Q: What does PBEsol give for MoN2Ti (space group P-6m2) (+1.6% (0001) biaxial strain)?
A: The cell volume per atom is 9.9 Å^3/atom.

Q: What does PET-MAD-S 1.6+D3(BJ) (machine-learned potential) give for ordered MoSe0.5Te1.5 (space group P3m1) (uniaxially strained by +2% along [11-20])?
A: The cell volume per atom is 24.5 Å^3/atom.

Q: What does LDA give for ordered Mg0.5Zn0.5O (space group P4/mmm)?
A: The cell volume per atom is 9.2 Å^3/atom.

Task: estimate the GFN1-xTB (tight binding) result for C6Si5Sn (space group Cm).
Answer: cell volume per atom 11.6 Å^3/atom

Task: estimate the MACE-MPA-0 (machine-learned potential) result for ordered Hf0.25Zr0.75Se2 (space group P-4m2).
Answer: cell volume per atom 24.3 Å^3/atom

Q: What does r²SCAN give for As (space group Pm-3m)?
A: The cell volume per atom is 19.8 Å^3/atom.
As measured, As (R-3m) has a volume of 21.53 Å³/atom (diffraction).

Q: What does LDA give for ordered CsCl0.75Br0.25 (space group Pmmm)?
A: The cell volume per atom is 32.5 Å^3/atom.

Q: What does SevenNet-0 (machine-learned potential) give for F6K2PbSn (space group P4/mmm)?
A: The cell volume per atom is 21.9 Å^3/atom.